Computed values

Ca4PbTe5 (No. 166) | HSE | theoretical E_g^dir: 2.42 eV
calcite-type scandium orthoborate, temperature: 300, grain: 20 | Boltzmann equation in PET-MAD, on a structure that the potential relaxed and DFT didn't | average κ_L at room temperature (MLIP, BTE): 16.42 W/(m·K) | MLIP-BTE lattice thermal conductivity κ_L in the best-conducting direction at room temperature: 17.06 W/(m·K) | smallest principal value of the MLIP-based BTE lattice thermal conductivity tensor at room temperature: 16.10 W/(m·K) | max-to-min anisotropy ratio of the phonon thermal conductivity at room temperature from BTE calculations with a machine-learned force field: 1.06 | κ_L,avg (300 K, isotopically pure, BTE, MLIP): 16.58 W/(m·K) | MLIP-predicted mean relative line width of the phonon modes at room temperature from the Peierls-Boltzmann equation: 1.25 % [experiment: thermal conductivity 23 W/(m K) (along c, 300 K, absolute steady-state longitudinal heat flow)]
ScTiRu2 (No. 225) | GGA-PBEsol | D_calc: 8.21 g/cm^3 | ΔE vs. competing phases: 22 meV atom⁻¹ | electronic density of states at the Fermi level N(E_F): 0.51 per eV per atom
LiCu3Re6Te3Se6S2 (No. 167) | r²SCAN | D_calc: 7.54 g/cm^3 | ΔE vs. competing phases: 35 meV atom⁻¹ | cohesive energy E_c: 4.52 eV per atom
TiVO3 (No. 161) | r2SCAN, Reuss's bound at 300 K | B_R (300 K, r2SCAN): 204.3 GPa
CrWO4 (No. 12), temperature: 300 | Boltzmann equation in r2SCAN (remark: without scattering by spins) | average κ_L at room temperature (BTE, r2SCAN): 35.86 W/(m·K) | lattice thermal conductivity along the least conductive direction at room temperature (BTE, r2SCAN): 24.92 W/(m·K) | highest-to-lowest directional ratio of lattice thermal conductivity κ_l at room temperature obtained by solving the BTE with r2SCAN force constants: 2.07
CuCdMnPtO6 (No. 47) | r2SCAN+rVV10 | theoretical energy band gap: 0.00 eV
TiO2 (Pmmn), carriers: both | PBEsol, with HSE06's band energies | full-matrix-element hole mobility along the axis where it is largest: 39 cm²/(V s) | hole mobility weighted by the density-of-states effective mass to the power 3/2: 120 cm²/(V s) | τ_m (holes): 17 fs | magnitude of the Seebeck coefficient at a hole concentration of 10¹⁸ cm⁻³ in that model: 560 μV/K | relative contribution of acoustic modes to the resistivity of holes, to the nearest 5%: 5 % | HSE06 valence-band density-of-states mass: 2.66 mₑ
Ti4Ge2N7 (No. 164) | r²SCAN | energy width ΔE of the transparent range above the lowest plasmon resonance: 0.00 eV | hyperbolic bandwidth: 0.51 eV | chroma C*: 17 | lightness in CIE L*a*b* colour space: 43 | a* (+ red, − green): 8 | color coordinate b*: -15
ScFeCo4Al2 (No. 141) | GGA-PBEsol | formation energy from the elements: -0.41 eV per atom
BeO (P42/mnm) | r²SCAN | G: 140 GPa | modulus of elasticity in tension: 344 GPa [experiment: BeO (P63mc): Young's modulus 400 GPa (ceramic, hot pressed); BeO (bromellite, P63mc): shear modulus 161.8 GPa (ultrasonic)]
Pb4Sn2SbAsO13 (No. 5) | r²SCAN | D_calc: 8.50 g/cm^3 | ΔE vs. competing phases: 47 meV atom⁻¹ | cohesive energy E_c: 4.40 eV per atom